2H-SSeW, 2D sheet, N = 4 layers by r2SCAN+D3(BJ) (remark: doubtful) -> electron affinity 5.78 eV
Nb2Te3S, sheet by DFT-r2SCAN -> density of states within about 0.4 eV of the Fermi level 0.616 states/eV per atom
CdZnSeTe [P3m1], neutral Cd vacancy, 36-atom cell, from the pure elements by PET-OMat-S (machine-learned potential) -> defect formation energy 2.43 eV
monoclinic Ag2CuIS3Te [Cm] by SevenNet-0 (machine-learned potential) -> volume 25.5 Å³ per atom
(11-20) hexagonal NbP surface [P-6m2], 4.9 Å thick by PBEsol+SOC -> density of states within about 0.2 eV of the Fermi level 1.030 states/eV per atom
orthorhombic I2SSb2Se [Pmn21] by DFT-PBEsol -> hole mass (harmonic mean over directions) 0.741 m_e
AlB2-type B2Y [P6/mmm] by MACE-MPA-0 (machine-learned potential) -> volume 11.9 Å³ per atom [measured: volume 11.98 Å³/atom (diffraction)]
(001) rock salt CdO surface, 11.8 Å thick by DFT-PBEsol (remark: doubtful) -> work function 4.97 eV
monoclinic MoReS8W2 [Pm], 2D sheet, 1 layer thick by rev-vdW-DF2 -> density of states within about 0.2 eV of the Fermi level 0.511 states/eV per atom
cubic FeW [Pm-3m] by DFT-PBEsol -> net moment 0.87 μB per atom
(010) monoclinic IrPtSi2 surface [P21/m], 5.3 Å thick by DFT-r2SCAN (remark: doubtful: it includes the strain energy of another functional's geometry) -> surface energy 2.02 J/m²
trigonal C2Cs2Pt [P-3m1], Au_Pt, 1 out of 6 by DFT-PBE (remark: doubtful: the moment doesn't fit the electron count, so bands are partly filled on this k-mesh) -> net spin moment of the cell 0.778 μB, largest spin moment on one atom 0.085 μB